## TlSc$_5$Te$_8$ (C2/m, #12)
r²SCAN+rVV10 results
V/N: 30.8 Å³ per atom

## InTaO$_3$ (R$\bar{3}$, #148)
hybrid DFT (HSE06) results
V/N: 18.8 Å³ per atom

## K2NiF4-type Ca$_2$GeO$_4$
hybrid DFT (HSE06) results
V/N: 11.6 Å³ per atom
measured: Ca2GeO4 (Pnma): volume = 14.46 Å³/atom (295 K, diffraction)

## PbGe2Se2 (P-3m1)
r²SCAN+rVV10 results
V/N: 27.8 Å³ per atom